Computed values

crystal & space group & case & method & remark & result & experimental value \\
\hline
Pb8Se3STe4 & I4/mmm & - & HSE & - & calculated band gap 0.56 eV & - \\
w-BN & P63mc & (11-20) surface, 10.2 Å film & revPBE & - & electron affinity 2.49 eV & BN (cubic, F-43m): electron affinity -0.3 eV \\
intermetallic AlNi & P4/mmm, No. 123 & - & r²SCAN & - & volume 11.7 Å³ per atom & AlNi (Pm-3m): volume 11.96 Å³/atom (diffraction) \\
kesterite copper zinc tin sulfide & - & substitutional Al on the Sn site, 1 in every 4 substituted & PET-OMat-S+D3(BJ) (machine-learned potential) & - & substitution energy -1.65 eV & - \\
zirconium disilicide & Fddd, No. 70 & (001) face, 11.2 Å thick & GGA-PBEsol & - & density of states within about 0.2 eV of the Fermi level 0.465 states/eV per atom & - \\
NbMoSi4 (niobium molybdenum silicide) & Cmmm, No. 65 & (100) face, 4.6 Å thick & GGA-PBE & - & density of states within about 0.2 eV of the Fermi level 0.680 states/eV per atom & - \\
ordered Hf0.5Zr0.5O2 & Pc, No. 7 & (010) face, 5.2 Å thick & GGA-PBEsol & - & calculated band gap 3.96 eV & - \\
β-lead(II) fluoride & - & (111) face, 10.2 Å thick & GGA-PBEsol & - & ionization potential 6.58 eV & - \\
TaMoSe4 (tantalum molybdenum selenide) & P-6m2, No. 187 & neutral Se vacancy (next to 3 Mo), in-plane strain: -0.75% biaxial, plane: (0001), cell size: 24 atoms, μ_i = μ_i(pure element) & PBE+D3(BJ) & - & defect formation energy 3.35 eV & - \\
ordered HfSTe0.25Se0.75 & - & 2D sheet & GGA-PBEsol & - & mean distance to the nearest neighbour 2.584 Å; height between the outermost atoms 3.290 Å; lattice constant a 7.355 Å; mean distance from Se to its 3 nearest neighbours 2.661 Å; mean distance from Te to its 3 nearest neighbours 2.876 Å & - \\
Al2SeS & P-6m2 & neutral S vacancy, 32-atom cell, from the pure elements & rev-vdW-DF2 & doubtful: it includes the strain energy of another functional's geometry & defect formation energy 3.85 eV & - \\
intermetallic Ni3Fe & I4/mmm, No. 139 & - & r²SCAN & - & density of states within about 0.2 eV of the Fermi level 0.849 states/eV per atom; mean Fermi velocity 2.813 10⁵ m/s; spin polarisation near the Fermi level -67.75 %; largest spin moment on one atom 3.082 μB & Ni3Fe (Pm-3m): ordered moment 2.97 μB (for Fe, neutron diffraction) \\